Simulation summary

Crystal & Space group & Case & Method & Mean atomic volume [Å^3/atom] & observed \\
\hline
GaSnInF6 & #143 & - & LDA & 14 & - \\
Zn2BeSeTe2 & #44 & - & r²SCAN & 24 & - \\
PbBa4Br10 & #87 & - & PBEsol & 36 & - \\
AlIn3P3As & #25 & - & r²SCAN & 25 & - \\
VNO2F6 & #65 & pressure: 0.5 GPa & PET-OMAD-S+D3(BJ) (machine-learned potential) & 12 & - \\
Y2Zn2In & P4/mbm & - & PBEsol & 22 & - \\
Sb2Sc2Se3Te3 & R3m & - & rev-vdW-DF2 & 28 & - \\
PtNa2O3 & #12 & - & PBEsol & 11 & PtNa2O3 (C2/c): volume 11.23 Å³/atom (diffraction) \\
MgK2C2O6 & #166 & - & MACE-MPA-0 (machine-learned potential) & 13 & - \\
Cd2Cu2Ba2Te5 & #12 & - & GAM & 36 & - \\
hexagonal strontium nickelate & - & - & HSE06 & 12 & - \\
Co2Nb & #194 & ε_biax = -0.8% in the (0001) plane & PET-OMat-S (machine-learned potential) & 13 & unstrained Co2Nb (Fd-3m): volume 12.95 Å³/atom (diffraction) \\